Simulation summary

Task: estimate the HLE17 result for S (Cmcm).
Answer: median energy of the optical transitions 3.525 eV

Q: What does DFT-HSE06 give for CoIn2Ni2 (I4mm) (remark: doubtful: it includes the strain energy of another functional's geometry)?
A: The formation energy is -0.09 eV per atom.

Q: What does DFT-PBEsol give for Ti5Mn4Co (P4/mmm)?
A: The density of states within about 0.2 eV of the Fermi level is 0.956 states/eV per atom.

Q: What does optPBE-vdW give for RuCuO3 (R-3) (constrained to the FeCuO3 lattice)?
A: The density of states within about 0.2 eV of the Fermi level is 0.689 states/eV per atom.

Q: What does rigid-ion Morse (force field) give for ilmenite-type MgGeO3 (uniaxially strained by -0.5% along [0001])?
A: The volume is 9.9 Å³ per atom.
As measured, unstrained MgGeO3 (R-3) has a volume of 9.67 Å³/atom (diffraction).

Task: estimate the DFT-r2SCAN result for PbSi5 (Fmm2) (uniaxially strained by -1% along [100]).
Answer: density of states within about 0.4 eV of the Fermi level 0.106 states/eV per atom, energy relative to the unstrained cell 0.974 meV/atom and uniaxial stress, positive in tension -1.220 GPa

Q: What does DFT-r2SCAN give for TiNbRh2Cu (Ama2) (constrained to the TiNbCo2Cu lattice)?
A: The mean distance to the nearest neighbour is 2.417 Å and the mean distance from the Rh site to its first shell of neighbours is 2.582 Å.

Task: estimate the PBEsol+SOC result for Cr2Al9 (P21/c).
Answer: magnetic moment 0.11 μB per atom